DFT results

At the DFT (LDA) level, BiVSe4 (space group C2/m) shows a total magnetic moment per atom of 0.07 μ_B/atom.
According to AM05, PtAuAg2 (space group R-3m) (+2.4% uniaxial strain along [0001]) has a D(E) averaged from about 0.2 eV below to about 0.2 eV above E_F of 0.344 states/eV per atom and an average Fermi velocity of 9.619 10⁵ m/s.
At the DFT (LDA) level, Ni3Sb (space group P6_3/mmc) (remark: doubtful: it includes the strain energy of another functional's geometry) shows an E_form of -0.07 eV atom⁻¹. As measured, Ni3Sb (δ, Pmmn) has a formation enthalpy of -75.3 kJ/mol.
According to r2SCAN+D3(BJ)-ATM, ZrTi5Ga2O2 (space group Amm2) (on the lattice of Hf5ZrGa2O2) has a D(E) averaged from about 0.2 eV below to about 0.2 eV above E_F of 0.644 states/eV per atom.
According to hybrid DFT (HSE06), Ag2SnSiTe4 (space group P1) (+4.5% uniaxial strain along [010], other dimensions held) has a calculated minimum direct band gap of 0.819 eV.
At the LAK level, tetragonal bismuth oxide bromide (-4.5% biaxial strain in the (001) plane) shows a threshold energy for strong absorption (10 per micrometer) of 4.495 eV, a reflectance (589 nm) of 17.72 %, a refractive index at 589 nm of 2.454, an optical extinction coefficient at a wavelength of 589 nm of 0.000, a refractive index at 193 nm of 2.451 and an optical extinction coefficient at a wavelength of 193 nm of 2.158. In the lab, BiOBr (layered BiOBr, P4/nmm) shows a refractive index of 2.2 (nanostructure, at 1550 nm, in the basal plane, spectral ellipsometry).
At the hybrid DFT (HSE06) level, NaLiSn2Cl6 (space group R3) shows a calculated minimum direct band gap of 4.167 eV and a harmonic mean of the directional hole effective masses of 1.454 m_0.
According to DFT (r2SCAN), LaGaO3 (space group Pm-3m) has a CBM effective mass of 0.60 m_0.
At the DFT (r2SCAN) level, Y2PdZnO6 (space group R-3) shows an atomic volume of 11.7 Å^3/atom.
According to r2SCAN+D3(BJ), C4H4O2 (space group P2_1) (+1% biaxial strain in the (001) plane) has a strain energy E_s of 0.094 meV per atom and a half-trace of the in-plane stress tensor (compression negative) of 0.148 GPa.
According to r2SCAN+D3(BJ)-ATM, MgZrZn (space group P4/nmm) has a calculated E_gap of 0.00 eV.
According to DFT (LDA), Na2PbSnO4 (space group P-6m2) (remark: doubtful: it includes the strain energy of another functional's geometry) has an E_form of -1.55 eV atom⁻¹.
According to MACE-MPA-0 (machine-learned potential), HfZrO4 (space group Cmmm) has an atomic volume of 13.0 Å^3/atom.
According to DFT-PBEsol, Pt5PbP (space group P4/mmm) has an E_form of -0.25 eV atom⁻¹.
At the DFT-PBEsol level, UNi5 (space group F-43m) (+1.5% biaxial strain in the (111) plane) (remark: without LO-TO splitting) shows an ω_max(Γ) of 405 cm⁻¹.
At the hybrid DFT (HSE06) level, W2Ta3Ni (space group P4/mmm) (+2.25% shear strain between [001] and [100]) shows a calculated E_gap of 0.00 eV.
According to DFT-PBEsol, KAsH4 (space group C2) has a shear sound speed (polycrystalline) of 1.723 km/s and a Debye temperature derived from elastic moduli of 234.2 K.
According to DFT (r2SCAN), MgCdSn4O6 (space group Pm) (-1% biaxial strain in the (001) plane) (remark: doubtful: the gap is so narrow that the bands may be crossed or inverted) has a calculated E_gap of 0.12 eV.
According to SevenNet-l3i5+D3(BJ) (machine-learned potential), C18H14O2Se2 (space group P-1) has a lowest Γ-point phonon frequency excluding acoustic modes (imaginary reported as negative) of 35.84 cm⁻¹.
At the rVV10 level, C6H6N2OS2 (space group P21) (at 1 GPa) shows a calculated E_gap of 1.55 eV.
According to DFT-PBEsol, Mn2CoNi (space group Cmmm) has a total magnetic moment per atom of 0.63 μ_B/atom.
According to DFT-PBEsol, AgCdSbSe2 (space group P21/m) has a nearest-neighbor distance averaged over all atoms of 2.609 Å, a b-axis length of 5.509 Å, a c-axis lattice parameter of 7.426 Å, a β (conventional cell) of 102.4 ° and a Cd-site bond length averaged over the 5 nearest neighbours of 2.888 Å.
At the HSEsol level, Au2CoSn (space group F-43m) shows a calculated E_gap of 0.00 eV.
At the PET-OMat-S+D3(BJ) (machine-learned potential) level, Ga3Al3P4N2 (space group P3m1) shows an atomic volume of 16.8 Å^3/atom.